C54 TiSi2 (Fddd), (010) surface, 10.2 Å film by vdW-DF-C09 → calculated band gap 0.00 eV [measured: bulk TiSi2 (Fddd): band gap = 0 eV (a metal, no gap)]
C (carbon) (R-3m, no. 166), isolated sheet, 1 layer by HSE06 hybrid DFT → calculated band gap 0.00 eV [measured: C (graphene): band gap = 0.5 eV (monolayer, film, epitaxial layer periodically bonded to SiC substrate, grown at 1360 C; not free-standing graphene, angle-resolved photoemission)]
Na4K4SiGe3As8 (C2, no. 5) by HSE06@PBE → calculated band gap 1.39 eV
(100)-oriented Ga5P2As3 surface (Imm2, no. 44), 3.9 Å film by DFT (PBE) → calculated band gap 1.74 eV [measured: bulk GaAs0.6P0.4 (alloy, F-43m): band gap = 1.91 eV (300 K)]
(10-10)-oriented TiSiC2 surface (P63mc, no. 186), 14.0 Å film by DFT (PBEsol) → calculated band gap 0.49 eV
In2AlYN4 (Cmmm, no. 65) by HSE06 hybrid DFT → calculated band gap 1.28 eV
rhombohedral boron nitride, isolated sheet, 4 layers by HSE06@PBE → calculated band gap 5.42 eV [measured: BN (R3m): optical gap = 6.15 eV (film, 1 layer, 4 K, deep-UV reflectance contrast)]
(001)-oriented K2NiF4-type CrSr2O4 surface, 6.4 Å film by DFT (PBEsol) → calculated band gap 0.00 eV [measured: CrSr2O4 (I4/mmm): band gap = 0.3 eV (film, in-plane optical conductivity)]
Sc2Sb2Se3Te3 (Pm, no. 6) by DFT (PBE) → calculated band gap 0.37 eV
NaH4PO5 (P21/m) by HSE06 hybrid DFT → calculated band gap 7.33 eV
LaIrGe3 (I4mm), (100) surface, 6.7 Å film by r2SCAN meta-GGA → calculated band gap 0.00 eV [measured: bulk LaIrGe3 (I4mm): band gap = 0 eV (a metal, no gap)]
3R-MoTe2 (R3m), sheet, 2 layers by DFT-LDA → calculated band gap 0.90 eV [measured: MoTe2 (phase not stated): optical gap = 1.1 eV (monolayer, approximate optical transition energy)]
corundum-type In2O3 (R-3c), (0001) surface, 9.7 Å film by DFT (PBEsol) → calculated band gap 1.46 eV [measured: bulk In2O3 (corundum (α), R-3c): optical gap = 3.7 eV]
SbSeI (Pnma) by PBE+D3(BJ) → calculated band gap 1.31 eV [measured: band gap = 1.7 eV (single crystal, indirect)]
(11-20)-oriented GaInSb2 surface (P3m1, no. 156), 6.7 Å film by DFT (PBEsol) → calculated band gap 0.48 eV [measured: bulk Ga0.5In0.5Sb (alloy, F-43m): band gap = 0.34 eV]
ZrSSe (P-3m1) by rev-vdW-DF2 → calculated band gap 0.52 eV [measured: band gap = 1.46 eV (single crystal, n-type, approximate)]
M'-type yttrium tantalate by DFT (PBEsol) → calculated band gap 3.97 eV [measured: optical gap = 5.1 eV (at an unstated temperature, from absorption and luminescence, on a powder)]
LiGaTe2 (lithium gallium telluride), slab cut parallel to the (11-20) plane, about 11 Å thick (on the ordered crystal's own axes), with Se for the outermost Te by optB86b-vdW → calculated band gap 0.68 eV
NbTiSi2 (Immm, no. 71) by DFT (PBEsol) → calculated band gap 0.00 eV
(010)-oriented Sc2BiN3 surface (Immm, no. 71), 4.8 Å film by HSE06 hybrid DFT → calculated band gap 2.73 eV
tr6-calcium disilicide by DFT (PBEsol) → calculated band gap 0.00 eV [measured: band gap = 0 eV (6-layer polytype, metallic, no gap)]
CoPdNi (P3m1), (11-20) surface, 7.8 Å film by DFT (PBE) → calculated band gap 0.00 eV
(11-20)-oriented SrBaF4 surface (R-3m, no. 166), 6.5 Å film by DFT (PBE) → calculated band gap 5.18 eV
ZnCdTe2 (R3m, no. 160) by HSE03 → calculated band gap 1.48 eV
SbAs2P (Pm, no. 6) by PW91 → calculated band gap 0.00 eV
(11-20)-oriented CuCoHf2Ge2 surface (R3m, no. 160), 8.2 Å film by HSE06 hybrid DFT (remark: doubtful: the step to a band edge, which was taken from another method's bands, may not hold here) → calculated band gap 0.31 eV
(001)-oriented Cu3Au2 surface (C2/m, no. 12), 16.7 Å film by PW91 → calculated band gap 0.00 eV
Ba3SrS4 (Pm-3m) by HSE06 hybrid DFT → calculated band gap 3.17 eV
zinc-blende InAs (F-43m) by HSE06 hybrid DFT → calculated band gap 0.44 eV [measured: band gap = 0.35 eV (298 K)]
(100)-oriented Co2CaP2 surface (I4/mmm, no. 139), 7.6 Å film by DFT-LDA → calculated band gap 0.00 eV
BaSrTi2O6 (BST50) (Fm-3m, no. 225) by rSCAN → calculated band gap 2.10 eV [measured: Ba0.5Sr0.5TiO3 (alloy, Pm-3m): optical gap = 3.2 eV (film, spin-coated at 8000 rpm on Si, annealed at 850 C, Tauc plot from reflectance)]
α-quartz silica (P3221, no. 154) by BLYP → calculated band gap 5.90 eV [measured: band gap = 9.0 eV (quartz, approximate)]